First-principles data

TiZrYN3 (space group P3m1) by r2SCAN, harmonic => lowest Γ-point optical phonon frequency (r2SCAN, negative if imaginary) 142 1/cm, highest optical phonon frequency at the Gamma point calculated with r2SCAN without LO/TO splitting 535 1/cm, r2SCAN frequency of the softest cell-doubling mode (imaginary shown as negative) 93 1/cm, largest imaginary phonon frequency (r2SCAN, given as negative, 0 if none) 0 1/cm, maximum phonon frequency (r2SCAN) 569 1/cm, centre of gravity of the r²SCAN vibrational density of states 339 1/cm
Nb12SnGe3 (space group Fm-3) by r2SCAN, harmonic => lowest Γ-point optical phonon frequency (r2SCAN, negative if imaginary) 49 1/cm, highest optical phonon frequency at the Gamma point calculated with r2SCAN without LO/TO splitting 223 1/cm, r2SCAN frequency of the softest cell-doubling mode (imaginary shown as negative) 65 1/cm, largest imaginary phonon frequency (r2SCAN, given as negative, 0 if none) 0 1/cm, maximum phonon frequency (r2SCAN) 223 1/cm, centre of gravity of the r²SCAN vibrational density of states 148 1/cm
MgSi3C2N2 (space group Pmn21) by r2SCAN, harmonic => lowest Γ-point optical phonon frequency (r2SCAN, negative if imaginary) 248 1/cm, highest optical phonon frequency at the Gamma point calculated with r2SCAN without LO/TO splitting 947 1/cm, r2SCAN frequency of the softest primitive-cell-doubling mode (negative when imaginary) 142 1/cm, largest imaginary phonon frequency (r2SCAN, given as negative, 0 if none) 0 1/cm, maximum phonon frequency (r2SCAN) 1037 1/cm, centre of gravity of the r²SCAN vibrational density of states 561 1/cm
Na2O2 (space group P-62m) by r2SCAN, harmonic => lowest Γ-point optical phonon frequency (r2SCAN, negative if imaginary) 163 1/cm, highest optical phonon frequency at the Gamma point calculated with r2SCAN without LO/TO splitting 861 1/cm, r2SCAN frequency of the softest cell-doubling mode (imaginary shown as negative) 103 1/cm, largest imaginary phonon frequency (r2SCAN, given as negative, 0 if none) 0 1/cm, maximum phonon frequency (r2SCAN) 863 1/cm, centre of gravity of the r²SCAN vibrational density of states 290 1/cm [lab value: highest zone-centre phonon 793 cm⁻¹ (powder, Raman spectroscopy)]
Pd6ZrY (space group Fm-3m) by r2SCAN, harmonic => lowest Γ-point optical phonon frequency (r2SCAN, negative if imaginary) 92 1/cm, highest optical phonon frequency at the Gamma point calculated with r2SCAN without LO/TO splitting 208 1/cm, r2SCAN frequency of the softest cell-doubling mode (imaginary shown as negative) 75 1/cm, largest imaginary phonon frequency (r2SCAN, given as negative, 0 if none) 0 1/cm, maximum phonon frequency (r2SCAN) 208 1/cm, centre of gravity of the r²SCAN vibrational density of states 139 1/cm
Zr2BeGeTe (space group P-6m2), element: Ge by r2SCAN+rVV10, harmonic => lowest Γ-point optical phonon frequency (r2SCAN, negative if imaginary) 137 1/cm, highest optical phonon frequency at the Gamma point calculated with r2SCAN without LO/TO splitting 616 1/cm, r2SCAN frequency of the softest cell-doubling mode (imaginary shown as negative) 82 1/cm, largest imaginary phonon frequency (r2SCAN, given as negative, 0 if none) 0 1/cm, maximum phonon frequency (r2SCAN) 649 1/cm, centre of gravity of the r²SCAN vibrational density of states 241 1/cm
Ta2BeO6 (space group P4_2/mnm) by r2SCAN, harmonic => lowest Γ-point optical phonon frequency (r2SCAN, negative if imaginary) -328 1/cm, highest optical phonon frequency at the Gamma point calculated with r2SCAN without LO/TO splitting 891 1/cm, r2SCAN frequency of the softest cell-doubling mode (imaginary shown as negative) -327 1/cm, largest imaginary phonon frequency (r2SCAN, given as negative, 0 if none) -328 1/cm, maximum phonon frequency (r2SCAN) 891 1/cm
BiBa2F2 (space group I4/mmm) by r2SCAN+rVV10, harmonic => lowest Γ-point optical phonon frequency (r2SCAN, negative if imaginary) 66 1/cm, highest optical phonon frequency at the Gamma point calculated with r2SCAN without LO/TO splitting 261 1/cm, r2SCAN frequency of the softest cell-doubling mode (imaginary shown as negative) 40 1/cm, largest imaginary phonon frequency (r2SCAN, given as negative, 0 if none) 0 1/cm, maximum phonon frequency (r2SCAN) 292 1/cm, centre of gravity of the r²SCAN vibrational density of states 142 1/cm
Al7ZnSc3Ge (space group Pmmm) by r2SCAN, harmonic => lowest Γ-point optical phonon frequency (r2SCAN, negative if imaginary) 92 1/cm, highest optical phonon frequency at the Gamma point calculated with r2SCAN without LO/TO splitting 342 1/cm, r2SCAN frequency of the softest cell-doubling mode (imaginary shown as negative) 54 1/cm, largest imaginary phonon frequency (r2SCAN, given as negative, 0 if none) 0 1/cm, maximum phonon frequency (r2SCAN) 348 1/cm, centre of gravity of the r²SCAN vibrational density of states 226 1/cm
Zr7N6F2 (space group P-3m1) by r2SCAN+rVV10, harmonic => lowest Γ-point optical phonon frequency (r2SCAN, negative if imaginary) 50 1/cm, highest optical phonon frequency at the Gamma point calculated with r2SCAN without LO/TO splitting 564 1/cm, r2SCAN frequency of the softest cell-doubling mode (imaginary shown as negative) -83 1/cm, largest imaginary phonon frequency (r2SCAN, given as negative, 0 if none) -83 1/cm, maximum phonon frequency (r2SCAN) 572 1/cm
Na2N (space group Cmm2) by r2SCAN+rVV10, harmonic => lowest Γ-point optical phonon frequency (r2SCAN, negative if imaginary) -41 1/cm, highest optical phonon frequency at the Gamma point calculated with r2SCAN without LO/TO splitting 1876 1/cm, r2SCAN frequency of the softest cell-doubling mode (imaginary shown as negative) -144 1/cm, largest imaginary phonon frequency from dispersion-corrected r2SCAN (given as negative, 0 if none) -144 1/cm, maximum phonon frequency (r2SCAN) 1876 1/cm
TiAl2BeO6 (space group Pnma) by r2SCAN, harmonic => lowest Γ-point optical phonon frequency (r2SCAN, negative if imaginary) 167 1/cm, highest optical phonon frequency at the Gamma point calculated with r2SCAN without LO/TO splitting 908 1/cm, r2SCAN frequency of the softest cell-doubling mode (imaginary shown as negative) 96 1/cm, largest imaginary phonon frequency (r2SCAN, given as negative, 0 if none) 0 1/cm, maximum phonon frequency (r2SCAN) 1008 1/cm, centre of gravity of the r²SCAN vibrational density of states 498 1/cm
W2TaB (space group Cmcm) by r2SCAN, harmonic => lowest Γ-point optical phonon frequency (r2SCAN, negative if imaginary) 93 1/cm, highest optical phonon frequency at the Gamma point calculated with r2SCAN without LO/TO splitting 622 1/cm, r2SCAN frequency of the softest cell-doubling mode (imaginary shown as negative) 49 1/cm, largest imaginary phonon frequency (r2SCAN, given as negative, 0 if none) 0 1/cm, maximum phonon frequency (r2SCAN) 681 1/cm, centre of gravity of the r²SCAN vibrational density of states 273 1/cm
BaNi3P7 (space group Imm2), element: Ba by r2SCAN, harmonic => lowest Γ-point optical phonon frequency (r2SCAN, negative if imaginary) 43 1/cm, highest optical phonon frequency at the Gamma point calculated with r2SCAN without LO/TO splitting 490 1/cm, r2SCAN frequency of the softest cell-doubling mode (imaginary shown as negative) 18 1/cm, largest imaginary phonon frequency (r2SCAN, given as negative, 0 if none) 0 1/cm, maximum phonon frequency (r2SCAN) 490 1/cm, centre of gravity of the r²SCAN vibrational density of states 224 1/cm
Ga24Zn7O4N26 (space group Imm2) by r2SCAN, harmonic => lowest Γ-point optical phonon frequency (r2SCAN, negative if imaginary) 48 1/cm, highest optical phonon frequency at the Gamma point calculated with r2SCAN without LO/TO splitting 795 1/cm, r2SCAN frequency of the softest cell-doubling mode (imaginary shown as negative) 4 1/cm, largest imaginary phonon frequency (r2SCAN, given as negative, 0 if none) 0 1/cm, maximum phonon frequency (r2SCAN) 800 1/cm, centre of gravity of the r²SCAN vibrational density of states 397 1/cm
K3Pb5ThF17 (space group P1), element: F by r2SCAN, harmonic => lowest Γ-point optical phonon frequency (r2SCAN, negative if imaginary) 21 1/cm, highest optical phonon frequency at the Gamma point calculated with r2SCAN without LO/TO splitting 457 1/cm, r2SCAN frequency of the softest cell-doubling mode (imaginary shown as negative) 16 1/cm, largest imaginary phonon frequency (r2SCAN, given as negative, 0 if none) 0 1/cm, maximum phonon frequency (r2SCAN) 462 1/cm, centre of gravity of the r²SCAN vibrational density of states 178 1/cm